{"compound": "WMoSe₂Te₂", "space_group": "P3m1, #156", "system": "-1.5% [11-20] uniaxial strain", "method": "LDA", "remark": "doubtful", "average electron effective mass [m_0]": 0.55}
{"compound": "BaSrAl8", "space_group": "Cmmm", "method": "PBE", "lowest optical-branch frequency at the BZ center (negative for an imaginary mode) [cm⁻¹]": 64.45}
{"compound": "SnNBr", "system": "sheet", "method": "LDA", "E_vac − E_VBM [eV]": 6.4}
{"compound": "ordered NiSi₀.₂₅Ge₀.₇₅", "space_group": "Pm, #6", "system": "-2% isotropic strain within the (001) plane", "method": "PBE", "cell parameter a [angstrom]": 5.251, "b lattice parameter [angstrom]": 3.368, "c-axis lattice parameter [angstrom]": 5.927, "density ρ [g/cm3]": 7.615, "mean distance to the closest neighbouring atom [angstrom]": 2.326, "minimum first-shell coordination distance d_min of Ge [angstrom]": 2.338}
{"compound": "SnSiO4", "space_group": "P21", "method": "PBE", "average electron effective mass [m_0]": 0.62}
{"compound": "ZrS₂", "system": "two-dimensional (2D) nanosheet, in the unit cell of ZrSe₂", "method": "PBE", "theoretical VBM–CBM gap [eV]": 0.9}
{"compound": "D023 ZrAl3", "space_group": "I4/mmm", "method": "WC", "electronic DOS in a window of about ±0.2 eV centered on the Fermi energy [states/eV per atom]": 0.266}
{"compound": "AgZnCrF₆", "space_group": "P4₂nm, #102", "method": "PBE+U", "heat of formation [eV per atom]": -2.5}
{"compound": "Zn₄S₂SeTe", "space_group": "Pmm2, #25", "method": "PBEsol", "bulk modulus [GPa]": 67}
{"compound": "NaHZnSiO4", "space_group": "P212121", "method": "PBEsol", "remark": "doubtful", "directional harmonic mean hole mass ⟨1/m_h*⟩⁻¹ [m_0]": 2.106}
{"compound": "TiV₄Si₃", "space_group": "I4/mcm, #140", "system": "-3% isotropic strain within the (001) plane", "method": "LDA", "theoretical VBM–CBM gap [eV]": 0.0}
{"compound": "InGaAlP3", "space_group": "P3m1", "system": "P3m1 order with 17% unlike pairs", "method": "GFN1-xTB (tight binding)", "atomic volume [Å³/atom]": 23}
{"compound": "Sb₆SeTe₈", "space_group": "Cm, #8", "method": "PET-OMat-S+D3(BJ) (machine-learned potential)", "G_H [GPa]": 16.96, "isotropic Young's modulus in the Voigt–Reuss–Hill (VRH) scheme [GPa]": 42.27}
{"compound": "RuO4", "space_group": "P-43n", "system": "at 0.5 GPa", "method": "r²SCAN+D3(BJ)", "directional harmonic mean hole mass ⟨1/m_h*⟩⁻¹ [m_0]": 3.509}
{"compound": "SnTe", "system": "two-dimensional (2D) nanosheet", "method": "PBE", "theoretical lowest direct band-gap energy E_dir [eV]": 0.728}
{"compound": "cubic diamond (C)", "system": "+3% isotropic strain within the (001) plane", "method": "PBEsol", "atomic volume [Å³/atom]": 6, "measured": "unstrained C (Fd-3m): volume = 5.67 Å³/atom (diffraction)"}
{"compound": "WMoS₃O", "space_group": "P1, #1", "method": "LDA", "remark": "doubtful: it includes the strain energy of another functional's geometry", "heat of formation [eV per atom]": -1.0}
{"compound": "B2 FeCo", "space_group": "Pm-3m, #221", "method": "PBE", "remark": "without LO-TO splitting", "highest Γ-point phonon frequency [cm⁻¹]": 240}
{"compound": "hexagonal Gd₂O₃", "system": "+2.4% [0001] uniaxial strain", "method": "RPBE", "total magnetic moment per atom [μB/atom]": 2.8}
{"compound": "CsI", "space_group": "Pm-3m, #221", "system": "in the unit cell of TlI", "method": "GW (G₀W₀@PBEsol)", "theoretical lowest direct band-gap energy E_dir [eV]": 5.539, "measured": "unstrained CsI (B2 (CsCl-type), Pm-3m): band gap = 6.3 eV"}
{"compound": "Na₄Ag₄SeSTe₂", "space_group": "I4mm, #107", "system": "+2.4% isotropic strain within the (001) plane", "method": "r2SCAN", "cell parameter a [angstrom]": 6.293, "c-axis lattice parameter [angstrom]": 14.38, "density ρ [g/cm3]": 5.187, "mean distance to the closest neighbouring atom [angstrom]": 2.855, "minimum first-shell coordination distance d_min of Ag [angstrom]": 2.720, "maximum first-shell Ag–neighbour separation r_max [angstrom]": 3.226}
{"compound": "LiSbSe₂", "space_group": "Pmmn, #59", "method": "PET-OMat-S (machine-learned potential)", "E − E(I41/amd ordering) [meV/atom]": -4.246}
{"compound": "RbCuScN₂", "space_group": "P-4m2, #115", "system": "+2% [100] uniaxial strain", "method": "PBE", "c-axis lattice parameter [angstrom]": 6.409, "density ρ [g/cm3]": 3.825, "mean distance to the closest neighbouring atom [angstrom]": 2.262, "minimum first-shell coordination distance d_min of N [angstrom]": 2.050, "maximum first-shell N–neighbour separation r_max [angstrom]": 2.167, "average lateral strain [%]": -0.751}
{"compound": "NbMoS3Se", "space_group": "P3m1", "system": "at 1.5 GPa", "method": "rev-vdW-DF2", "atomic volume [Å³/atom]": 19}
{"compound": "HfTa3O8", "space_group": "Immm", "system": "at 3 GPa", "method": "PBE", "atomic volume [Å³/atom]": 12}
{"compound": "kesterite Cu₂NiSnS₄", "system": "-1.5% isotropic strain within the (001) plane", "method": "PBEsol", "ε_⊥ (normal to the (001) plane) [%]": 2.085}
{"compound": "Na₂SiO₃", "space_group": "Cmc2₁, #36", "system": "-1% isotropic strain within the (010) plane", "method": "PBEsol", "low-frequency dielectric constant": 5}
{"compound": "ordered AlP₀.₂₅As₀.₇₅", "space_group": "P3m1, #156", "method": "SevenNet-0 (machine-learned potential)", "G_H [GPa]": 34.84, "isotropic Young's modulus in the Voigt–Reuss–Hill (VRH) scheme [GPa]": 90.27, "elastic stiffness constant C11 [GPa]": 122.6, "elastic stiffness constant C12 [GPa]": 54.12, "elastic stiffness constant C13 [GPa]": 44.17, "elastic stiffness constant C33 [GPa]": 132.3}
{"compound": "Ag₂MnN₂", "space_group": "P-3m1, #164", "method": "SevenNet-l3i5 (machine-learned potential)", "atomic volume [Å³/atom]": 12}
{"compound": "CdNiCl₄", "space_group": "C2/m, #12", "system": "-1.2% [010] uniaxial strain", "method": "LDA", "total magnetic moment per atom [μB/atom]": 0.3}
{"compound": "Pt₆ZnSn", "space_group": "P4/mmm, #123", "method": "PET-OMat-S (machine-learned potential)", "remark": "without LO-TO splitting", "highest Γ-point phonon frequency [cm⁻¹]": 179}
{"compound": "CoAgCu₆", "space_group": "P4/mmm, #123", "system": "-1% isotropic strain within the (001) plane", "method": "PBE", "total magnetic moment per atom [μB/atom]": 0.1}